Simulation summary

Q: What does SevenNet-l3i5+D3(BJ) (machine-learned potential) give for tetragonal lithium metagallate (LiGaO₂) [P4/mmm]?
A: The lowest zone-center optical phonon frequency (negative if imaginary) is 102.5 cm^-1.

Task: estimate the DFT-LDA result for rhombohedral ordered HTa₀.₅Nb₀.₅O₃ [R3] (remark: doubtful: it includes the strain energy of another functional's geometry).
Answer: enthalpy of formation -2.3 eV/atom

Q: What does LAK give for layered LiTiO₂ (uniaxially strained by +1.6% along [11̄00])?
A: The total density of states (TDOS) at EF is 0.409 states/eV per atom and the average vF is 4.163 10⁵ m/s.

Q: What does DFT-LDA give for orthorhombic Ni₃Pd [Pmm2]?
A: The enthalpy of formation is 0.1 eV/atom.

Task: estimate the EAM (force field) result for tetragonal Fe₆CoPt₅ [P4/mmm].
Answer: lowest zone-center optical phonon frequency (negative if imaginary) 64.61 cm^-1

Task: estimate the DFT-LDA result for hexagonal Os₄HgPb [P6̄m2].
Answer: magnetic moment 0.0 μB per atom

Q: What does DFT (PBEsol) give for MgZnS2 [Cm]?
A: The calculated Eg^dir is 2.727 eV.

Task: estimate the SCAN result for tetragonal MnFe₂Pd₃ [P4/mmm] (shear strain of +4.5% between the [001] and [100] directions).
Answer: DOS within ~0.2 eV of EF 0.617 states/eV per atom, spin polarization ratio near the Fermi energy -60.66 % and highest spin magnetic moment among all atomic sites 4.047 Bohr magnetons

Q: What does PET-OMat-S (machine-learned potential) give for orthorhombic CaEuAl₈ [Cmmm]?
A: The average volume per atom is 21 Å³ per atom.

Q: What does rigid-ion Morse (force field) give for ilmenite-type SnMnO₃?
A: The average volume per atom is 12 Å³ per atom.
As measured, it has a volume of 12.02 Å³/atom (diffraction).

Q: What does DFT (PBE) give for trigonal K₂PtC₂ [P3̄m1] (+3% strain along [112̄0], no Poisson relaxation)?
A: The lowest zone-center optical phonon frequency (negative if imaginary) is 48.63 cm^-1.

Q: What does SevenNet-l3i5 (machine-learned potential) give for hexagonal VSiC₂ [P6₃mc]?
A: The lowest zone-center optical phonon frequency (negative if imaginary) is 92.30 cm^-1.

Task: estimate the DFT (PBEsol) result for rhombohedral ordered In₀.₅Sc₀.₂₅Al₀.₂₅N [R3m].
Answer: D_calc 6.647 g/cm³, average nearest-neighbour interatomic distance 2.210 angstrom, unit-cell edge length a 3.163 angstrom, c 30.93 angstrom and ⟨dNN⟩ (In site, 6-fold coordination) 2.294 angstrom

Task: estimate the DFT (PBEsol) result for cubic palladium monogermanide (PdGe) [P2₁3].
Answer: average volume per atom 15 Å³ per atom
Experimentally, PdGe (Pnma) has a volume of 15.75 Å³/atom (diffraction).

Q: What does PET-MAD-S 1.6+D3(BJ) (machine-learned potential) give for triclinic ordered In₀.₅Ga₀.₅Sb [P1] (Cm-type order, 58% pairs of dissimilar atoms)?
A: The average volume per atom is 31 Å³ per atom.

Task: estimate the PBE+D3(BJ) result for hexagonal PbSi₄C₇ [P6̄] (under 1 GPa).
Answer: average volume per atom 13 Å³ per atom

Q: What does DFT (PBEsol) give for rhombohedral bismuth scandium oxide (BiScO₃) [R3c] (remark: doubtful: it includes the strain energy of another functional's geometry)?
A: The enthalpy of formation is -2.5 eV/atom.

Q: What does DFT (PBEsol) give for trigonal Ga₃N₂P [P3m1] (+2.4% (0001) biaxial strain)?
A: The average volume per atom is 14 Å³ per atom.

Q: What does DFT (PBEsol) give for Ga5InP6 [P3m1] (on the lattice of Ga5InAs6)?
A: The electron band mass is 0.04 m_0.

Task: estimate the DFT (PBE) result for trigonal Pb₃Ge₁₃ [P3m1] (under 1 GPa).
Answer: ΔV/V0 -2.013 %

Q: What does DFT-LDA give for tetragonal ordered Sr₀.₅Ca₀.₅HfO₃ [I4̄2m] (-3.6% (001) biaxial strain)?
A: The average volume per atom is 12 Å³ per atom.

Task: estimate the PET-MAD-S 1.6 (machine-learned potential) result for rhombohedral ordered In₀.₅Ga₀.₅P₀.₅As₀.₅ [R3m].
Answer: enthalpy of formation -0.4 eV/atom

Task: estimate the DFT-LDA result for tetragonal ordered Mg₀.₅Cd₀.₅PbO₂ [P4mm].
Answer: electron band mass 0.58 m_0

Task: estimate the HSE06 hybrid DFT result for S [P3121].
Answer: calculated Eg^dir 3.687 eV